Calculated properties

Calculations on HfN (P63/mmc) with revPBE yield a volume per atom of 11.9 Å^3/atom. Experimentally, HfN (Fm-3m) has a volume of 11.53 Å³/atom (diffraction). Calculations on FeTe (Cmcm) with TPSS yield a near-Fermi-level density of states (DOS, window half-width ≈ 0.4 eV) of 1.019 states/eV per atom and a max. atomic spin moment m<sub>s</sub> of 0.895 Bohr magnetons. As measured, FeTe (P4/nmm) has an ordered moment of 2.3 μB (for Fe, approximate). With optB88-vdW, we obtain for a sheet of VSe2 (remark: doubtful) a near-Fermi-level density of states (DOS, window half-width ≈ 0.2 eV) of 0.680 states/eV per atom, a spin polarization near the Fermi level of -14.18 % and a max. atomic spin moment m<sub>s</sub> of 0.357 Bohr magnetons. With PET-OMat-S (machine-learned potential), we obtain for PdSn (R-3m) a volume per atom of 19.6 Å^3/atom. When PdSn (Pnma) is measured, the volume is 18.74 Å³/atom (diffraction). With DFT-PBE, we obtain for layered α-LiAlO<sub>2</sub> (under biaxial strain of +2.4% in the (0001) plane, other dimensions fixed) a static k value of 15.4. Calculations on CdSiO<sub>3</sub> (Pmn2<sub>1</sub>) (pressurized to 2 GPa) with hybrid DFT (HSE06) yield a computed minimum direct band gap of 3.613 eV. Measurements on CdSiO3 (P21/c) at ambient pressure find a band gap of 5.1 eV (powder, 10 K, synchrotron UV-VUV luminescence excitation edge). With LAK, we obtain for FeCoPdCu (Pmmm) (-1.5% equibiaxial strain in (001)) a magnetic moment per atom of 1.33 μ_B/atom. With DFT-PBEsol, we obtain for CsBrF6 (R-3) (-2.25% uniaxial strain along [0001], other dimensions held) a mean NN distance of 2.038 Å, a shortest Cs–neighbor distance in the first coordination shell of 3.138 Å and a maximum first-shell bond length around cesium of 3.191 Å. With DFT-PBEsol, we obtain for NaLiCrO<sub>4</sub> (Cmcm) (+6.75% [001]/[100] shear strain) (remark: doubtful) an average electron effective mass of 5.49 m_e. With MACE-MPA-0 (machine-learned potential), we obtain for FeCoNiPt (P4/mmm) a C<sub>44</sub> of 128.3 GPa, a Voigt-Reuss-Hill Poisson ratio ν<sub>VRH</sub> of 0.291, a longitudinal wave velocity of the polycrystalline aggregate of 5.366 km s⁻¹, a shear sound speed (polycrystalline) of 2.911 km s⁻¹ and a Debye characteristic temperature from elastic data of 414.9 K. Calculations on trigonal Te (P3<sub>1</sub>21) with SevenNet-l3i5+D3(BJ) (machine-learned potential) yield a lowest optical-branch frequency at the BZ center (negative for an imaginary mode) of 56.90 1/cm. With RPBE, we obtain for NbTaC (R3m) a volume per atom of 14.4 Å^3/atom.